DFT results

| compound | space group | system | method | remark | calculated minimum direct energy gap [eV] | measured |
|---|---|---|---|---|---|---|
| quartz-type boron phosphate | P3_121 | +1% biaxial strain in the (0001) plane | HSE06@PBE | - | 9.317 | - |
| rock-salt PbSe | Fm-3m | - | DFT (PBE) | - | 0.261 | smallest direct gap = 0.29 eV (rocksalt, 300 K) |
| Sn3Hf3N8 | R-3m | -1% biaxial strain in the (11-20) plane | HSE06@PBE | - | 1.383 | - |
| AlPb2NbO6 | Pmm2 | on the lattice of ScPb2NbO6 | DFT (r2SCAN) | - | 2.517 | - |
| WSSe | P3m1 | +0.8% biaxial strain in the (0001) plane | GFN1-xTB (tight binding) | - | 1.420 | WSSe (alloy, P63/mmc): optical gap = 1.77 eV (1 layer, micro-photoluminescence peak) |
| Zr3Se2S4 | P-1 | - | HSE06@PBE | - | 2.145 | - |
| ordered In0.75Al0.25P | P-43m | -1.2% biaxial strain in the (001) plane | GW (G₀W₀@PBEsol) | - | 1.773 | In0.75Al0.25P (alloy, P63mc): band gap = 2.05 eV (nanostructure, 300 K, cathodoluminescence) |
| Ti2SrPbO6 | Amm2 | - | hybrid DFT (HSE06) | - | 3.750 | - |
| WMo3Se8 | P-6m2 | - | HSE06@PBE | - | 1.941 | - |
| InBa2SbO6 | P4/mmm | - | HSEsol | doubtful: the step to a band edge, which was taken from another method's bands, may not hold here | 2.533 | - |
| calcium nitride chloride (Ca2NCl) | R-3m | -3% uniaxial strain along [0001] | HSE06@PBE | - | 3.607 | - |
| PbSi2C3 | P3m1 | - | PW91 | - | 1.229 | - |
| AlGa3N4 | P3m1 | -1.5% uniaxial strain along [11-20] | GW (G₀W₀@PBE) | - | 3.554 | AlGa3N4 (alloy, P63mc): band gap = 3.95 eV (film, 106 nm, 300 K, spectroscopic ellipsometry) |
| NbCuO3 | C2/m | - | HSE03 | - | 2.091 | NbCuO3 (Pc): band gap = 1.57 eV (powder, diffuse reflectance) |
| indium(III) iodide (InI3) | P2_1/c | +3% biaxial strain in the (001) plane | HSE06@PBE | - | 3.080 | - |
| 3C-silicon carbide | - | +1.5% uniaxial strain along [110], other dimensions held | DFT (PBE) | - | 4.377 | unstrained SiC (3C, F-43m): smallest direct gap = 6.0 eV (298 K) |
| ordered W0.75Mo0.25Se2 | P-6m2 | +3% uniaxial strain along [11-20] | LDA+SOC | - | 0.930 | - |
| Mg3BeO4 | P3m1 | - | HSE06@PBE | - | 5.691 | - |
| B3 beryllium selenide | - | - | GW (G₀W₀@LDA) | - | 5.580 | smallest direct gap = 5.5 eV (zincblende, direct gap at zone centre) |
| NaNO2 | Imm2 | +1% uniaxial strain along [010] | PBEsol+D3 | - | 2.479 | unstrained NaNO2 (Imm2): optical gap = 3.14 eV (293 K) |
| Zn3SnO4 | P3m1 | - | AM05 | - | 0.603 | - |
| Pb3ZrTi2O9 | Pmm2 | -1% biaxial strain in the (001) plane | DFT (PBEsol) | - | 2.265 | - |
| ordered Sn1.5Ge1.5N4 | Pm | +1.5% biaxial strain in the (001) plane | DFT (PBEsol) | - | 0.720 | - |
| zinc-blende SiGe | F-43m | at 6 GPa | HSE06@PBE | - | 3.286 | - |